Computed values

PdSrSb [#187], +1% uniaxial strain along [1-100]; LDA; cell volume per atom: 25.5 Å³/atom
ordered Hf<sub>0.5</sub>Zr<sub>0.5</sub>O<sub>2</sub> [#119]; MS-B86bl; cell volume per atom: 14.3 Å³/atom
Zr5Ga [P4/mmm]; HISS; calculated energy gap: 0.00 eV
SrCaNBr [P-3m1]; PET-OMat-S (machine-learned potential); arithmetic mean of the Voigt and Reuss shear moduli: 30.86 GPa; polycrystalline Young's modulus (Hill): 76.31 GPa; elastic tensor component C<sub>11</sub>: 95.23 GPa; elastic tensor component C<sub>12</sub>: 30.54 GPa; elastic tensor component C<sub>13</sub>: 23.75 GPa; elastic tensor component C<sub>33</sub>: 88.25 GPa
RhMgN [#123]; optB86b-vdW; DOS within ~0.4 eV of E<sub>F</sub>: 0.572 states/eV per atom
SnAuPd [#216]; SevenNet-0 (machine-learned potential); cell volume per atom: 21.7 Å³/atom
InCo<sub>2</sub>Hf [#225]; RPA@PBEsol (remark: doubtful: it includes the strain energy of another functional's geometry); formation enthalpy: -0.27 eV atom⁻¹
BaS3 [Aea2], -1.2% uniaxial strain along [010]; PBEsol; cell volume per atom: 27.0 Å³/atom; vs expt.: unstrained BaS3 (P21212): volume = 24.16 Å³/atom (diffraction)
CaB2ZrS3O3 [P1]; r²SCAN+D3(BJ); harmonic average of the effective mass of holes over crystal directions: 1.258 m_0
Ta5Mo [P-3m1]; SevenNet-0 (machine-learned potential); cell volume per atom: 17.8 Å³/atom
zinc-blende indium antimonide; PBEsol; cell volume per atom: 34.7 Å³/atom; vs expt.: volume = 33.98 Å³/atom (diffraction)
In<sub>2</sub>Al<sub>2</sub>P<sub>2</sub>AsSb [#1]; AM05; cell volume per atom: 25.5 Å³/atom